Fe3O4 (iron(II,III) oxide) (Imma); r²SCAN+U+rVV10; net spin moment 0.6 μB per atom [measured: Fe3O4 (Fd-3m): saturation moment per atom = 0.586 μB (approximate)]
NSF (P1); r²SCAN+D4; density 2.04 g/cm^3 [measured: NSF (tetragonal, P-421c): density = 2.326 g/cm³ (293 K)]
RbKMgF4 (I4mm); PBE0; net spin moment 0.0 μB per atom
EuRhAs (P6_3/mmc); r²SCAN+U, with Eu²⁺ and U = 5 eV; bottom of the unoccupied 4f states (r2SCAN+U) 9.2 eV; uppermost filled 4f level position calculated with r2SCAN + Hubbard U -1.1 eV
SnWO4 (C2/c); r²SCAN; mean atomic volume 15 A^3/atom [measured: SnWO4 (Pnna): volume = 13.65 Å³/atom (diffraction)]
NaLuSn (Pnma); HSE; calculated energy band gap 0.9 eV
KFeAs (P4/nmm); r²SCAN; calculated energy band gap 0.7 eV
BaCa2Bi2 (P-3m1); r²SCANh; mean atomic volume 41 A^3/atom
Cr3SCl7 (P3m1); r²SCAN+rVV10 (remark: the magnetic order is undecided); largest atom-resolved magnetic moment 2.73 μ_B; saturation magnetization 0.45 T; energy gain of the FM state over the most stable alternative spin configuration 0.0 meV per magnetic atom
KRh2ZnP (P4/nmm); r²SCAN; net spin moment 0.0 μB per atom
V3Os4Si (Im-3m); r²SCAN; mean atomic volume 13 A^3/atom
HgTaO3 (P-31m); r²SCAN+rVV10; density 7.89 g/cm^3; signed distance to the hull of all other phases (positive above) 67 meV/atom; E_coh 5.77 eV per atom
Na2Ga2Se3 (C2/m); HSE; calculated energy band gap 2.1 eV
Sn2ClF7 (P-4m2); HSE; calculated smallest valence-to-conduction band separation at the same k-point 3.87 eV
Li3BO3 (lithium orthoborate) (R3); r²SCAN; mean atomic volume 9 A^3/atom [measured: Li3BO3 (P21/c): volume = 8.74 Å³/atom (diffraction)]
NiF2 (P-3m1); r²SCAN+U+rVV10; density 4.71 g/cm^3 [measured: NiF2 (tetragonal, P42/mnm): density = 4.7 g/cm³]